Compound	Space group	Case	experimental value	Theory	Remark	Result
TaMo7	P4/mmm	under uniaxial strain of -2.4% in the [110] direction, other dimensions fixed	-	DFT (r2SCAN)	-	avg. NN distance r_NN 2.719 Å; smallest first-neighbour distance of molybdenum 2.713 Å; longest center-to-vertex distance in the Mo coordination polyhedron 2.736 Å
lithium orthoniobate	I-42m	-	-	MS1	-	calculated bandgap 5.78 eV
Fe6Ga2N	Fm-3m	-	-	revTPSS	doubtful: it includes the strain energy of another functional's geometry	formation energy per atom -0.11 eV per atom
C4H12Cl2CoN20	P4nc	-	-	TASK	-	maximum local spin moment 0.983 μB
BaSiS3	C2/m	-	-	PET-OMat-S (machine-learned potential)	-	formation energy per atom -1.34 eV per atom
Ba3C	Cmme	keeping the Ba3O lattice	-	DFT (PBEsol)	-	calculated bandgap 0.00 eV
Li2CuPS4	Pc	-	-	PET-MAD-S 1.6 (machine-learned potential)	-	lowest ω_opt(Γ) (< 0 if imaginary) 68.89 cm-1
HfSbS4	C2/m	-	-	vdW-DF2	-	density of states within about 0.2 eV of the Fermi energy 0.380 states/eV per atom
wurtzite indium(III) nitride	P63mc	-	volume 15.39 Å³/atom (diffraction)	WC	-	atomic volume 15.4 Å³/atom
Zn2Zr3O8	C2/m	-	-	rigid-ion Morse (force field)	-	atomic volume 13.0 Å³/atom
Hf2Zr2Pt3Au	Pmm2	-	-	DFT (PBEsol)	-	calculated bandgap 0.00 eV
Li7NbO6	R3	biaxial ε_∥ = -1%, (11-20) plane	-	DFT (LDA)	-	atomic volume 8.8 Å³/atom